Calculated properties

| Formula | Space group | Case | Method | Remark | Calculated direct gap E_g,dir [eV] | measured |
|---|---|---|---|---|---|---|
| zinc-blende ZnSe | F-43m | - | GW (G0W0 from PBE) | - | 2.123 | band gap = 2.7 eV (p-type) |
| trigonal CaZn2Sb2 | P-3m1 | -0.5% (0001) biaxial strain | DFT (r2SCAN) | - | 0.204 | unstrained CaZn2Sb2 (P-3m1): band gap = 0.26 eV (polycrystal, thermal gap from the Seebeck maximum) |
| zinc-blende GaAs | F-43m | -1.5% uniaxial strain along [110], other dimensions held | PBE0@PBE | - | 1.967 | unstrained GaAs (sphalerite, F-43m): band gap = 1.42 eV (298 K) |
| zinc-blende GaSb | F-43m | - | DFT-PBE | doubtful: the gap is so narrow that the bands may be crossed or inverted | 0.072 | band gap = 0.81 eV (zincblende, 4 K) |